Crystal & Symmetry & Case & Method & Remark & Result & measured \\
\hline
ZnIn2Se4 & P-42m & - & DFT-HSE06 & - & hole effective mass (harmonic mean over directions) 0.356 m0 & - \\
Ir$_4$Sn$_4$Sr$_3$ & I$\bar{4}$2m, No. 121 & neutral H$_\text{i}$ defect, supercell size: 33 atoms & MS-PBEl & - & N(E) within ~0.4 eV of E$_F$ 0.437 states/eV per atom & - \\
D019 AlTi$_3$ & - & (10$\bar{1}$1) slab, slab thickness = 16.8 Å & r2SCAN+D3(BJ)-ATM & - & E$_{surf}$ 2.51 J/m² & - \\
Nb2Cu3Al & P63/mmc & (10-10) surface, 12.8 Å film & DFT-r2SCAN & - & average nearest-neighbor distance 2.504 Å; film thickness measured between the outermost atomic centers 11.46 Å; shortest interatomic contact 2.361 Å & - \\
CdSeTe$_5$Zn$_5$ & P3m1, No. 156 & P$_\text{Se}$ defect, 1 out of 4 & DFT-r2SCAN & - & unit-cell edge length a 4.306 Å; length of lattice vector c 21.28 Å; average distance from the dopant site to its 4 nearest neighbors 2.444 Å; volume change per atom -0.569 % & - \\
La3RhSe2 & I4/mmm & (110) surface, 12.1 Å film & DFT-r2SCAN & - & average nearest-neighbor distance 2.851 Å; film thickness measured between the outermost atomic centers 9.476 Å; shortest interatomic contact 2.674 Å & - \\
Cs$_2$HPbSb & P2$_1$/m, No. 11 & (010) slab, slab thickness = 7.0 Å & DFT-HSE06 & - & calculated E$_g$ 1.40 eV & - \\
CePdAl3 & I4mm & (100) surface, 4.3 Å film & TM & - & calculated E$_g$ 0.00 eV & bulk CePdAl3 (alloy, I4mm): band gap 0 eV (metallic, no gap) \\
Sn6Ge7Si3 & Pm & neutral Sn vacancy (site 2 of 6), 32-atom cell, from the pure elements & DFT-PBEsol & doubtful & energy of formation 1.48 eV & - \\
C$_3$Hf$_4$N & P4/mmm, No. 123 & (110) slab, slab thickness = 9.2 Å & SOGGA & - & N(E) within ~0.2 eV of E$_F$ 0.170 states/eV per atom & - \\
CaLa3Ti4O12 & Pm & neutral O vacancy (site 2 of 8), 40-atom cell & DFT-r2SCAN & - & N(E) within ~0.4 eV of E$_F$ 0.415 states/eV per atom & - \\
ordered SnGe$_{0.5}$Si$_{1.5}$N$_4$ & Cm, No. 8 & C$_\text{N}$ defect (site 1 of 6), 1 out of 16 & DFT-HSE06 & doubtful: it includes the strain energy of another functional's geometry & energy of substitution 3.44 eV & - \\